Within B3LYP, Föppl-structure LiO is found to have a computed band gap Eg of 4.7 eV. When it is measured, the optical gap is 3.0 eV (powder, 295 K, UV/Vis diffuse reflectance). Within r²SCAN+rVV10, ordered MoSe0.25S1.75 [No. 8] is found to have a computed maximum gap around the Fermi energy of 0.834 eV and a computed gap between the highest occupied and lowest unoccupied levels of 0.834 eV.